Computed values

When spinel ZnCr2S4 (space group Fd-3m) is calculated with OFR2, the formation energy is -0.92 eV atom⁻¹.
When Ba3Bi2TeO9 (space group P-3c1) is calculated with BEEF-vdW, the average volume per atom is 17.2 Å³/atom. When it is measured, the volume is 16.41 Å³/atom (diffraction).